Computed values

Sc7Te (Cmcm), substitutional S impurity at the Te site (S(Te)), 1 in every 4 substituted / r²SCAN / lattice constant a 3.613 Å / lattice constant b 11.52 Å / lattice constant c 18.39 Å / mean distance from the doped site to its 11 nearest neighbours 3.038 Å / change in volume per atom -1.869 %
Y2Rh5P2 (P4/mmm) / r²SCAN / lattice constant a 4.076 Å / lattice constant c 8.683 Å
Sb2SeTe2 (Pnma), substitutional Br impurity at the Se site (Br(Se)), 1 in every 8 substituted / PBEsol / lattice constant a 9.109 Å / lattice constant b 6.071 Å / lattice constant c 11.93 Å / mean distance from the doped site to its 2 nearest neighbours 2.900 Å / change in volume per atom -0.893 %
YGa2 (P6/mmm) / r²SCAN / lattice constant a 4.177 Å / lattice constant c 4.132 Å / density 6.075 g/cm³ / mean distance to the nearest neighbour 2.666 Å / mean distance from Y to its 12 nearest neighbours 3.175 Å; vs measured: a = 4.2, c = 4.1 Å
Sc5Bi (Cmmm) / r²SCAN / lattice constant a 4.452 Å / lattice constant b 14.40 Å / lattice constant c 4.539 Å / density 4.951 g/cm³ / mean distance to the nearest neighbour 3.161 Å / shortest distance between two atoms 3.122 Å
L12 Ni3Ge (Pm-3m), In substituting for Ge, 1 in 8 / r²SCAN / lattice constant a 3.554 Å / mean distance from the doped site to its 12 nearest neighbours 2.579 Å / change in volume per atom 1.791 %
Ti12AgZn3 (P4/mmm), substitutional Li impurity at the Zn site (Li(Zn)) (site 1 of 2), 1 in every 6 substituted / r²SCAN / lattice constant a 4.023 Å / lattice constant c 16.14 Å / mean distance from the doped site to its 12 nearest neighbours 2.850 Å / change in volume per atom 0.435 %
Hg3AsS4Br (P6_3mc), substitutional Au impurity at the Hg site (Au(Hg)), 1 in every 12 substituted / r²SCAN / lattice constant a 7.499 Å / lattice constant c 9.689 Å / mean distance from the doped site to its 3 nearest neighbours 2.404 Å / change in volume per atom -0.356 %